Simulation summary

At the GGA-PBEsol level, tetragonal Ni2PtAl5 (I4/mmm) shows a K_0 of 155 GPa.

In the lab, ZrGeO4 (I41/a) shows a bulk modulus of 238 GPa (high-pressure angle-dispersive powder X-ray diffraction). According to SevenNet-0 (machine-learned potential), orthorhombic ZrGeO4 (Pmmm) has a K_0 of 192 GPa.

According to PET-OMat-S (machine-learned potential), tetragonal HfCs2ClBr5 (I4mm) has a K_0 of 7 GPa.

At the r²SCAN level, CrCo (Pm-3m) (on the lattice of CrAl) shows a K_0 of 30 GPa.

At the GGA-PBEsol level, orthorhombic Ga3InP2Sb2 (Cmm2) shows a K_0 of 60 GPa.

At the PET-OMat-S (machine-learned potential) level, trigonal Sn2Pb3MgSe6 (P3m1) shows a K_0 of 47 GPa.

At the GGA-PBEsol level, tetragonal ordered Cd0.5Zn0.5S (P4/mmm) (with the lattice vectors of CdZnSe2) shows a K_0 of 45 GPa.

According to rev-vdW-DF2, rhombohedral Ag2TeBr6 (R-3) has a K_0 of 18 GPa.

According to PET-OMat-S (machine-learned potential), Fe5Pd6Ge (Immm) has a K_0 of 139 GPa.

At the GGA-PBEsol level, tetragonal BiRuCeO (P4/nmm) shows a K_0 of 90 GPa.

At the GGA-PBEsol level, orthorhombic PtCoFeV (Pmmm) (remark: doubtful) shows a K_0 of 232 GPa.

According to PET-OMat-S+D3(BJ) (machine-learned potential), trigonal GaIn7N5As3 (P3m1) has a K_0 of 85 GPa.